Computed values

formula  space group  system  lab value  theory  remark  cell volume per atom [Å³ per atom]
MgTe  P63mc  +1% uniaxial strain along [11-20]  -  PET-OMat-S (machine-learned potential)  -  34.6
O₄TaW  Cmmm  at 5 GPa  -  DFT (LDA)  -  10.9
B₃Ir₂  C2/m  -0.75% uniaxial strain along [001]  -  DFT-PBE  -  10.2
AgBiOTe  P4/nmm  -  -  PET-OMAD-S (machine-learned potential)  -  20.6
BiSb3Se3Te3  Cm  -  -  PBE+D3(BJ)  -  29.1
ReSeSnTe₃  P3m1  -  -  rev-vdW-DF2  -  27.1
hcp Mg  P63/mmc  -  volume 23.24 Å³/atom (diffraction)  DFT-PBE  -  22.9
PtSn₄  Ccce  -  volume 23.39 Å³/atom (diffraction)  vdW-DF-C09  -  24.2
FeNi₆Pt  Pmm2  -  -  MACE-MPA-0 (machine-learned potential)  -  11.7
BInN₂  P3m1  -  -  revPBE  -  10.9
Cu₅Ni₂  R3̄m  -2.4% biaxial strain in the (0001) plane  -  DFT (LDA)  -  10.3
AsLaP₂  C2/m  -  -  DFT-PBEsol  -  20.6
CaO₂Sr  Pnma  -  -  DFT-PBEsol  -  15.5
CrB-type SiSr  -  -  volume 27.64 Å³/atom (diffraction)  DFT-PBE  -  27.7
Sc3GaN4  Pmmm  -  -  PET-OMat-S (machine-learned potential)  -  11.2
InGaAlP3  P3m1  +2% biaxial strain in the (0001) plane  -  DFT-r2SCAN  -  22.8
Ge₄SiSn₃  P4̄3m  -  -  rev-vdW-DF2  -  27.6
GaInSe₂  P6̄m2  +0.8% biaxial strain in the (0001) plane  -  PBE+D3(BJ)  -  27.2
LiTaRu2  Fm-3m  -  -  MACE-MPA-0 (machine-learned potential)  -  14.4
BiLiPtRh  F4̄3m  at 6 GPa  -  PET-OMat-S (machine-learned potential)  -  16.2
rock-salt ZrN  Fm-3m  -  volume 11.99 Å³/atom (diffraction)  PBE+D2  -  12.1
Cu₃MgO₄  P4̄3m  at 12 GPa  -  vdW-DF-cx  doubtful  10.6
Al₂O₃  R3̄  -1.5% biaxial strain in the (0001) plane  unstrained Al2O3 (R-3c): volume 8.53 Å³/atom (diffraction)  SevenNet-0 (machine-learned potential)  -  9.0
CsCl-type PdZr  -  -  -  optB88-vdW  -  18.7